{"formula": "beta-Ge3N4", "case": "ε_[1-100] = -0.75%, uniaxial", "xc": "PBEsol", "length of lattice vector a [Å]": 8.013, "cell length c [Å]": 3.085, "crystal density [g cm⁻³]": 5.274, "average nearest-neighbor distance [Å]": 1.834, "shortest N–X distance (X in the first shell) [Å]": 1.830, "longest N bond length in the first coordination shell [Å]": 1.848, "measured": "unstrained Ge3N4 (phase not stated): density 5.25 g/cm³ (300 K); unstrained Ge3N4 (β, P63/m): a = 8.028, c = 3.077 Å"}
{"formula": "ordered Mg0.5Zn0.5O", "sg": "P-4m2", "case": "at a pressure of 10 GPa", "xc": "r2SCAN+D3(BJ)", "volume [Å³/atom]": 11.0}
{"formula": "SnO2", "sg": "I4/m", "case": "+1.6% uniaxial strain along [001]", "xc": "PET-OMat-S (machine-learned potential)", "E(ε) − E(0) [meV atom⁻¹]": 2.689, "uniaxial normal stress (compression negative) [GPa]": 3.389}
{"formula": "InAl3P2As2", "sg": "R3m", "xc": "PBEsol", "volume [Å³/atom]": 22.9}
{"formula": "ordered W0.5Mo0.5O3", "sg": "Amm2", "xc": "vdW-DF2", "CBM effective mass [m_e]": 0.47}
{"formula": "Mn2AsPS6", "case": "sheet", "xc": "LDA", "remark": "doubtful", "valence band maximum below the vacuum level [eV]": 5.13}
{"formula": "RhRu2Ni", "sg": "P3m1", "xc": "PET-OMat-S (machine-learned potential)", "elastic stiffness constant C44 [GPa]": 92.08, "ν (Hill average)": 0.297, "longitudinal acoustic velocity (polycrystalline average) [km/s]": 5.975, "vt (polycrystal) [km/s]": 3.210, "θD^el [K]": 451.1}
{"formula": "ordered Ge0.375Si0.625", "sg": "P3m1", "case": "+1.8% shear deformation between [1-100] and [11-20]", "xc": "GFN1-xTB (tight binding)", "E(ε) − E(0) [meV atom⁻¹]": 1.023, "shear component of the stress tensor [GPa]": 0.783}
{"formula": "rock-salt AlAs", "sg": "Fm-3m", "xc": "GFN1-xTB (tight binding)", "θD^el [K]": 353.3, "measured": "AlAs (sphalerite, F-43m): Debye temperature 417 K"}
{"formula": "ordered PbS0.25Se0.75", "sg": "Pmm2", "xc": "rev-vdW-DF2", "remark": "doubtful", "CBM effective mass [m_e]": 0.14}
{"formula": "Sn2GeTe3", "sg": "P-3m1", "case": "+2% [0001] uniaxial strain, lateral dimensions fixed", "xc": "PBE", "average nearest-neighbor distance [Å]": 3.131, "shortest Te–X distance (X in the first shell) [Å]": 3.057, "longest Te bond length in the first coordination shell [Å]": 3.212}
{"formula": "MoRu3", "sg": "P-6m2", "xc": "PBEsol", "computed electronic band gap [eV]": 0.00}
{"formula": "WTaSe2Te2", "sg": "P-6m2", "case": "ε_[1-100] = -0.8%, uniaxial", "xc": "rev-vdW-DF2", "volume [Å³/atom]": 23.7}
{"formula": "GdCo3B2", "sg": "P6/mmm", "case": "ε_[0001] = +3%, uniaxial", "xc": "PBEsol", "volume [Å³/atom]": 10.7, "measured": "unstrained GdCo3B2 (P6/mmm): volume 11.29 Å³/atom (diffraction)"}
{"formula": "Pb3Zr2TiO9", "sg": "Pm", "xc": "PBEsol", "computed minimum direct band gap [eV]": 2.800}
{"formula": "ordered Sn0.25Si0.75", "sg": "P3m1", "xc": "PET-OMat-S (machine-learned potential)", "VRH shear modulus G [GPa]": 41.11, "modulus of elasticity (Hill average) [GPa]": 102.7, "elastic stiffness constant C11 [GPa]": 123.1, "elastic stiffness constant C12 [GPa]": 44.43, "elastic stiffness constant C13 [GPa]": 32.57, "elastic stiffness constant C33 [GPa]": 148.8}